B3LYP gives Sn5S3Se7 (Cm, no. 8) (+2.4% biaxial strain in (010), no Poisson relaxation) a calculated smallest direct gap of 1.809 eV. PBE gives BaPbO3 (Imma) (+0.8% biaxial strain in the (001) plane) an energy relative to the unstrained cell of 0.951 meV/atom and a mean in-plane stress, positive in tension of 1.341 GPa. PBE+D3(BJ) gives Bi2TeI (R-3m, no. 166) (+0.75% biaxial strain parallel to (0001)) a lattice constant a of 4.428 Å, a lattice constant c of 52.03 Å, a density of 7.583 g/cm³, a mean distance to the nearest neighbour of 3.113 Å, a shortest distance from I to its first shell of neighbours of 3.283 Å and a longest distance from I to its first shell of neighbours of 3.283 Å. When unstrained Bi2TeI (R-3m) is measured, a = 4.38 Å (XRD). HSE06@PBE predicts that CsCl-type RbF has a calculated smallest direct gap of 8.000 eV. In experiments on RbF (Fm-3m), the band gap is 10.4 eV. MACE-MPA-0 (machine-learned potential) gives Hg2ZnS3 (P3m1, no. 156) a lowest optical phonon at the zone centre (negative if imaginary) of 24.64 cm⁻¹. PET-MAD-S 1.6 (machine-learned potential) gives Na6Cl5I (Cmmm, no. 65) (+1.5% biaxial strain in (001), no Poisson relaxation) an energy relative to the unstrained cell of 2.086 meV/atom and a mean in-plane stress, positive in tension of 0.875 GPa. LDA predicts that gamma-GaSe (R3m) (+2.4% biaxial strain in the (0001) plane, other dimensions held) (remark: doubtful: the gap is so narrow that the bands may be inverted) has an electron effective mass of 0.07 electron masses. Experiment gives unstrained GaSe (phase not stated) an electron mass of 1.6 m_e (along c). PBEsol gives BaTaSbO6 (F-43m) (on the lattice of SrTaSbO6) a calculated band gap of 2.90 eV. PBE gives EuZnAlP2 (P2/m, no. 10) a density of 5.133 g/cm³, a mean distance to the nearest neighbour of 2.543 Å, a lattice constant a of 6.601 Å, a lattice constant b of 4.168 Å, a lattice constant c of 7.203 Å and a β of the conventional cell of 90.10 °. PET-OMAD-S (machine-learned potential) predicts that IrAuGe2 (Pmn21, no. 31) has a volume of 16.5 Å³ per atom. PBEsol predicts that TaNb3N4 (P-6m2, no. 187) has a volume of 10.6 Å³ per atom. PBE gives Na2ClBr (R-3m, no. 166) (+2% biaxial strain parallel to (10-10)) a static dielectric constant of 7.3.